First-principles data

Al2Th2O5S2 (space group I4/mmm) was studied in r2SCAN meta-GGA, where its magnetization M equals 0.00 μB per atom.
TlPbF3 (space group Pnma, no. 62) was studied in r²SCAN+rVV10, where its magnetization M equals 0.00 μB per atom.
BaSe2 (barium diselenide) (space group C2/c, no. 15) was studied in r²SCAN+rVV10, where its magnetization M equals 0.00 μB per atom.
GeAsTe3 (space group P21/m, no. 11) was studied in r²SCAN+rVV10, where its magnetization M equals 0.00 μB per atom.
Within r²SCAN+U, CoV2O6 (cobalt metavanadate) (space group Pbcn, no. 60) (remark: the magnetic order is undecided) is found to have a magnetization M of 0.33 μB per atom. Experiment gives CoV2O6 (P-1) a saturation moment per atom of 0.3222 μB (powder, in a saturating field, 2 K, magnetisation isotherm).
Th3P4-type La3Se4 was studied in r2SCAN meta-GGA, where its magnetization M equals 0.00 μB per atom.
Within r²SCAN+D4, WSeS (tungsten sulfoselenide) (space group P-3m1, no. 164) is found to have a magnetization M of 0.00 μB per atom.
Within r2SCAN meta-GGA, KCaH3 (space group Pnma, no. 62) is found to have a magnetization M of 0.00 μB per atom.
Within HSEsol, B2O3 (space group Pbcn) is found to have a magnetization M of 0.00 μB per atom.
Fr2Rb2Se (space group R-3m, no. 166) was studied in r2SCAN meta-GGA, where its magnetization M equals 0.00 μB per atom.
Li3Ca4NbSi4 (space group P-43m, no. 215) was studied in r2SCAN meta-GGA, where its magnetization M equals 0.00 μB per atom.
Ni5O8 (space group Imm2, no. 44) was studied in r²SCAN+U, where its magnetization M equals 0.00 μB per atom.
InBi (space group P4/mmm) was studied in r2SCAN meta-GGA, where its magnetization M equals 0.00 μB per atom.
Ca2RuPdH6 (space group Fm-3m, no. 225) was studied in r2SCAN meta-GGA, where its magnetization M equals 0.00 μB per atom.
ZrNbBeB3 (space group P3m1, no. 156) was studied in r2SCAN meta-GGA, where its magnetization M equals 0.00 μB per atom.
Within HSE06 hybrid DFT, Zn2Al3SiAsTe7 (space group Pm) is found to have a magnetization M of 0.00 μB per atom.
Y5GaSe4 (space group I4/m, no. 87) was studied in r²SCAN+rVV10, where its magnetization M equals 0.00 μB per atom.
Within HSE06 hybrid DFT, Zn2AlTaN4 (space group I-42m) is found to have a magnetization M of 0.00 μB per atom.
MgMo2N3 (space group P63/mmc, no. 194) was studied in r2SCAN meta-GGA, where its magnetization M equals 0.00 μB per atom.
CoFeN2 (space group P-4m2) was studied in r2SCAN meta-GGA, where its magnetization M equals 0.26 μB per atom.
IrV3O8 (space group Pmmm, no. 47) was studied in r²SCAN+U (remark: the magnetic order is undecided), where its magnetization M equals 0.27 μB per atom.
Within HSE06 hybrid DFT, SnTa2O6 (space group Pbcn, no. 60) is found to have a magnetization M of 0.00 μB per atom.
CoNi7B8 (space group Cmm2, no. 35) was studied in r2SCAN meta-GGA, where its magnetization M equals 0.00 μB per atom.
Cu2AgSnP7 (space group P-1, no. 2) was studied in HSE06 hybrid DFT, where its magnetization M equals 0.00 μB per atom.